Calculated properties

PBEsol predicts that cubic perovskite CsMnF3 has a crystal density of 5.166 g cm⁻³, a mean nearest-neighbour (NN) spacing of 2.320 angstrom, a unit cell dimension a of 4.285 angstrom and an average of the 12 shortest interatomic distances from the Cs site of 3.030 angstrom. Experiment gives CsMnF3 (Pm-3m) a = 4.331 Å (cubic perovskite, metastable high-pressure phase).
r²SCAN predicts that monoclinic Nb8CN7 in C2/m (-1% uniaxial strain parallel to [100]) has a near-Fermi-level density of states (DOS, window half-width ≈ 0.4 eV) of 0.265 states/eV per atom, an E_strained − E_unstrained of 1.639 meV atom⁻¹ and a uniaxial stress (tension positive) of -4.957 GPa.
r²SCAN predicts that Pt2P in Fm-3m has a formation energy per atom of -0.24 eV atom⁻¹.
PBEsol gives tetragonal Bi2O2Se in I4/mmm (-1.6% uniaxial strain parallel to [001]) a calculated E_g (direct) of 1.404 eV.
LDA predicts that GeSi2O6 in C2 has a calculated band gap of 4.43 eV.
PET-OMAD-S (machine-learned potential) gives NbAs in P63/mmc a softest optical mode frequency at q = 0 (negative if unstable) of 167.6 cm⁻¹.
PBE+D3(BJ) gives monoclinic CuInCl4 in P2/m a mean atomic volume of 23.0 Å^3/atom.
PBE gives monoclinic TiMoPt2Ni2 in C2/m (ε_biax = +1% in the (001) plane) a near-Fermi-level density of states (DOS, window half-width ≈ 0.2 eV) of 0.787 states/eV per atom, an E_strained − E_unstrained of 2.119 meV atom⁻¹ and an average of the two in-plane principal stresses (tension taken as positive) of 2.696 GPa.
WC gives Y3InN4 in Pm-3m (on the lattice of Sc3InN4) a calculated band gap of 0.25 eV.
PBE gives AuGaO2 in P63/mmc a crystal density of 9.882 g cm⁻³, a mean nearest-neighbour (NN) spacing of 2.047 angstrom, a unit cell dimension a of 3.053 angstrom, a c lattice constant of 12.44 angstrom and an average of the 2 shortest interatomic distances from the Au site of 2.107 angstrom.
PET-OMAD-S (machine-learned potential) predicts that rhombohedral ordered Al0.2Sc0.8N in R-3m has a formation energy per atom of -1.92 eV atom⁻¹.
PBEsol predicts that cubic NbRu in Pm-3m (in the ZrRu lattice) has a mean nearest-neighbour (NN) spacing of 2.796 angstrom and an average of the 8 shortest interatomic distances from the Nb site of 2.796 angstrom.
PET-MAD-S 1.6+D3(BJ) (machine-learned potential) predicts that Cd2SeTe in R3m (+2% biaxial strain in the (0001) plane, other dimensions held) (remark: without LO-TO splitting) has an ω_max(Γ) of 164 cm⁻¹.
CHGNet 0.3.0 (machine-learned potential) gives L12 FeNi3 (ε_biax = +2% in the (001) plane) a mean atomic volume of 11.0 Å^3/atom. Experiment gives unstrained FeNi3 (Pm-3m) a volume of 11.14 Å³/atom (diffraction).
PBE gives L12 TiPd3 a mean carrier speed at the Fermi energy of 2.398 10⁵ m/s.
BLYP predicts that hexagonal BaSr2Cl6 in P-6 (ε_biax = -3% in the (0001) plane) has a calculated E_g (direct) of 5.035 eV.
PBE predicts that chalcopyrite ZnGeAs2 in I-42d has a mean atomic volume of 23.5 Å^3/atom. In the lab, ZnGeAs2 (I-42d) shows a volume of 22.40 Å³/atom (diffraction).
PET-MAD-S 1.6 (machine-learned potential) gives rhombohedral InGa2AlSe6 in R3 (ε_biax = -0.8% in the (0001) plane) a mean atomic volume of 22.1 Å^3/atom.
SevenNet-0 (machine-learned potential) predicts that Cs2CuAsBr6 in Fm-3m has a C11 of -3.17 GPa, a C12 of 36.23 GPa and a C44 of 10.71 GPa.
PBEsol predicts that tetragonal RuPd2NiGe2 in P-4m2 (under biaxial strain of +1% in the (001) plane, other dimensions fixed) has a near-Fermi-level density of states (DOS, window half-width ≈ 0.2 eV) of 0.772 states/eV per atom, an E_strained − E_unstrained of 3.177 meV atom⁻¹ and an average of the two in-plane principal stresses (tension taken as positive) of 3.516 GPa.
PBEsol gives hexagonal CsTiBr3 in P6_3/mmc (ε_biax = +2% in the (0001) plane) (remark: doubtful: the k-mesh, or the interpolation on it, may be too coarse) a largest local spin magnetic moment μ_spin of 1.048 μB.
PBE gives L12 MnZn3 (without spin polarization) a total energy relative to the ferromagnetically initialized calculation of 555.9 meV per Mn atom.
PBEsol predicts that beta′-MoO3 in P2_1/c (ε_biax = -1% in the (001) plane) has an E_strained − E_unstrained of 0.806 meV atom⁻¹ and an average of the two in-plane principal stresses (tension taken as positive) of -0.983 GPa.
r²SCAN+D3(BJ)-ATM predicts that rhombohedral ordered Mg0.5Zn0.5O in R3m (ε_biax = +2.4% in the (0001) plane) (remark: without LO-TO splitting) has an ω_max(Γ) of 545 cm⁻¹.
PBE gives rhombohedral Ba2LaTaO6 in R-3 (ε_biax = +3% in the (0001) plane) a strain perpendicular to the (0001) plane of -2.442 %.
optB88-vdW gives rhombohedral Ta2NbMoC4 in R3m a calculated band gap of 0.00 eV.
LDA gives an isolated sheet of Sb2S3 a calculated band gap of 1.05 eV.
PBE gives an isolated sheet of TaSnS4 (+2.4% in-plane biaxial strain) a workfunction of 5.70 eV.
rev-vdW-DF2 gives monoclinic Sn2Ge2SeSTe2 in Pm (ε_biax = -1.5% in the (001) plane) a mean atomic volume of 27.0 Å^3/atom.
PBE+D3(BJ) gives hexagonal MoSSe in P-6m2 ([1-100], [11-20] shear strain component = +1.8%) a mean nearest-neighbour (NN) spacing of 2.458 angstrom, a minimum first-shell coordination distance d_min of Mo of 2.406 angstrom and a maximum first-shell bond length around molybdenum of 2.521 angstrom.
LDA gives orthorhombic CoPt2Ni in Cmmm (ε_biax = -1% in the (010) plane) a near-Fermi-level density of states (DOS, window half-width ≈ 0.2 eV) of 1.373 states/eV per atom, a mean carrier speed at the Fermi energy of 2.888 10⁵ m/s, a spin polarization P close to the Fermi level of -49.32 % and a largest local spin magnetic moment μ_spin of 1.721 μB.
PBEsol predicts that a sheet of ZrSeTe has a workfunction of 4.95 eV.